DFT results

hexagonal TiCu<sub>2</sub> (#191) was studied in DFT-PBEsol (remark: without LO-TO splitting), where its highest Γ-point phonon frequency equals 249 cm-1.
monoclinic Ga<sub>3</sub>TeSe<sub>2</sub> (#8) ((001) biaxial strain, ε<sub>∥</sub> = +1%, ε<sub>⊥</sub> = 0) was studied in PET-OMAD-S+D3(BJ) (machine-learned potential) (remark: without LO-TO splitting), where its highest Γ-point phonon frequency equals 295 cm-1.
KZn2BSe3Cl2 (R32) was studied in DFT-r2SCAN (remark: without LO-TO splitting), where its highest Γ-point phonon frequency equals 748 cm-1.
hexagonal close-packed Al (sheared by +3.6% between the [1-100] and [0001] axes) was studied in DFT (LDA) (remark: without LO-TO splitting), where its highest Γ-point phonon frequency equals 321 cm-1.
Be4Te3Se (Amm2) (+2% biaxial strain in the (010) plane) was studied in HISS (remark: without LO-TO splitting), where its highest Γ-point phonon frequency equals 527 cm-1.
Within PET-OMAD-S (machine-learned potential), cubic HfAuIn (#216) (remark: without LO-TO splitting) is found to have a highest Γ-point phonon frequency of 163 cm-1.
orthorhombic Ca<sub>2</sub>TaNO<sub>3</sub> (#63) (using the Sr<sub>2</sub>TaNO<sub>3</sub> cell parameters) was studied in SevenNet-0 (machine-learned potential) (remark: without LO-TO splitting), where its highest Γ-point phonon frequency equals 854 cm-1.
As measured, Al2O3 (corundum, R-3c) has a highest zone-centre phonon of 751 cm⁻¹ (ceramic, Raman backscattering). Within DFT-r2SCAN, rhombohedral Al<sub>2</sub>O<sub>3</sub> (#160) (remark: without LO-TO splitting) is found to have a highest Γ-point phonon frequency of 864 cm-1.
tetragonal ordered Ta<sub>0.5</sub>Nb<sub>0.5</sub>Mo<sub>3</sub> (#123) (biaxially strained by -1% in the (100) plane) was studied in DFT-PBEsol (remark: without LO-TO splitting), where its highest Γ-point phonon frequency equals 268 cm-1.
tetragonal WMo<sub>2</sub>Ta (#123) was studied in DFT-PBEsol (remark: without LO-TO splitting), where its highest Γ-point phonon frequency equals 264 cm-1.
In the lab, Ge3N4 (Fd-3m) shows a highest zone-centre phonon of 856 cm⁻¹ (powder, Raman spectroscopy). Within r²SCAN+D3(BJ), spinel Ge<sub>3</sub>N<sub>4</sub> (remark: without LO-TO splitting) is found to have a highest Γ-point phonon frequency of 865 cm-1.
trigonal Pd<sub>2</sub>AuSn<sub>2</sub> (#164) was studied in WC (remark: without LO-TO splitting), where its highest Γ-point phonon frequency equals 179 cm-1.